Computed values

DFT-r2SCAN run on Y4MgRu2Cu (space group R-3m) finished: shear modulus G = 30.4 GPa, Young's modulus = 81.6 GPa, ν = 0.34, mass per unit volume = 6.32 g cm⁻³, modulus of hydrostatic compression = 86.3 GPa, universal anisotropic index = 0.02
r²SCAN+U run on Ce(SO4)(OH) (space group P21/c) finished: magnitude of CQ(S) = 2.28 MHz, highest pure quadrupole resonance frequency of sulfur = 1.22 MHz
DFT-r2SCAN run on Nb₁₂Al₃Sb (niobium aluminum antimonide) (space group Pmmm) finished: position of the reflectivity dip = 480 nm, reflectance at the dip = 54 %
DFT-HSE06 run on Rb₃KMg₂F₉ (rubidium potassium magnesium fluoride) (space group P-3m1) finished: theoretical electronic band gap = 0.00 eV
DFT-r2SCAN run on CeRuH₅ (cerium ruthenium hydride) (space group Immm), 99Ru nuclear gamma resonance (NGR) spectrum finished: Ru isomer shift relative to Ru metal = -0.20 mm/s, Ru quadrupole coupling constant = 1.79 mm/s, Vzz(Ru) = 23.1 ×10²¹ V/m², EFG asymmetry parameter η at the Ru site = 0.16
DFT-r2SCAN run on Ba5(PO4)3Cl (space group P63/m) finished: volume per atom = 16.8 A^3/atom [experiment: volume 16.68 Å³/atom (diffraction)]
DFT-r2SCAN run on Ag₂CuRhO₄ (silver copper rhodium oxide) (space group P2/m) finished: d(log moment)/d(log volume) = 0.02, modulus of hydrostatic compression = 149 GPa
DFT-r2SCAN run on intermetallic Sc₂Fe₂Al (space group Immm) finished: stiffness matrix element C44 = 17.9 GPa, stiffness matrix element C55 = 32.9 GPa, stiffness matrix element C66 = 72.0 GPa
r²SCAN+rVV10 run on Hg₂SiF₅ (space group Cm) finished: Bader partial charge averaged over Hg sites = 0.47 e, Bader partial charge averaged over Si sites = 3.40 e, Bader partial charge averaged over F sites = -0.87 e
r²SCAN+rVV10 run on Ba4BiS2 (space group Cmcm) finished: plasma frequency = 0.33 eV, √⟨v_F²⟩ = 1.66 ×10⁵ m/s, ρλ = 871 ×10⁻¹⁶ Ω m², min. plasma freq. = 0.29 eV, max. plasma freq. = 0.40 eV, ρλ along the most favorable axis = 726 ×10⁻¹⁶ Ω m²
DFT-r2SCAN run on Ag4Zn5Sn (space group Immm) finished: tin 5p occupation number per atom = 3.4, occupied Sn 5p band center relative to the Fermi level = -2.79 eV
r²SCAN+rVV10 run on CsDy₂Ag₃Te₅ (cesium dysprosium silver telluride) (space group Cmcm) finished: a-axis hole mass mh,a = 0.18 m_e, mh* (∥ c) = 0.61 m_e, hole effective mass along b = 1.4 m_e
DFT-r2SCAN run on BaBiF₆ (barium bismuth fluoride) (space group R-3m) finished: distance to the convex hull = 97 meV/atom, cohesive energy = 4.15 eV/atom, mass per unit volume = 5.83 g cm⁻³, energy of formation including the spin-orbit interaction = -2.878 eV/atom
DFT-r2SCAN run on intermetallic LaAu (space group Cmcm) finished: width of the hyperbolic region = 0.00 eV, mean ε2 over 800–2500 nm (interband only, no Drude term) = 36
DFT-r2SCAN run on BiMg₂O₄ (bismuth magnesium oxide) (space group C2/m) finished: optical dielectric constant (real part, 633 nm) = 4.2, Im(ε) at 633 nm = 0.04
r²SCAN+rVV10 run on Na₃MnTi₂Te₆ (sodium manganese titanium telluride) (space group C2/m) finished: local magnetic moment on Mn = 4.37 Bohr magnetons, local magnetic moment on Ti = 0.67 Bohr magnetons
DFT-r2SCAN run on Cu₂ScS₃ (copper scandium sulfide) (space group C2/m) finished: nearest-neighbour Cu–S distance = 2.23 Å, nearest-neighbour Sc–S distance = 2.49 Å
DFT-r2SCAN run on Hf₂Zr₃Sb₃ (hafnium zirconium antimonide) (space group P6₃/mcm) finished: plasma frequency = 2.50 eV, √⟨v_F²⟩ = 2.83 ×10⁵ m/s, ρλ = 25.1 ×10⁻¹⁶ Ω m², min. plasma freq. = 2.06 eV, max. plasma freq. = 3.21 eV, ρλ along the most favorable axis = 17.0 ×10⁻¹⁶ Ω m²
DFT-r2SCAN run on Pd2MnGa (space group I4/mmm) finished: maximum integrated spin magnetization within an atomic sphere = 4.11 Bohr magnetons
DFT-r2SCAN run on GdOsB₄ (gadolinium osmium boride) (space group Pbam) finished: Bader partial charge averaged over Gd sites = 1.66 e, Bader partial charge averaged over Os sites = -0.04 e, Bader partial charge averaged over B sites = -0.41 e
r²SCAN+rVV10 run on C15H12Au2Cl6N4 (space group P-1) finished: Bader partial charge averaged over Au sites = 0.91 e, Bader partial charge averaged over C sites = 0.16 e, Bader partial charge averaged over N sites = -0.81 e, Bader partial charge averaged over H sites = 0.12 e, Bader partial charge averaged over Cl sites = -0.41 e
r²SCAN with spin–orbit coupling run on ZnIn2S4 (space group P63mc) finished: spin splitting ΔEVB = 0.00 meV, CB spin splitting = 0.00 meV
r²SCAN+U run on Ba₄Nb₃VO₁₂ (barium niobium vanadium oxide) (space group Im-3m) finished: ⟨V_Bader⟩(Ba) = 21.2 Å^3, ⟨V_Bader⟩(Nb) = 9.3 Å^3, ⟨V_Bader⟩(V) = 9.1 Å^3, ⟨V_Bader⟩(O) = 12.6 Å^3
DFT-r2SCAN run on Y4Ag3 (space group I4/mmm) finished: electron count per formula unit in the interstitial region = 0.39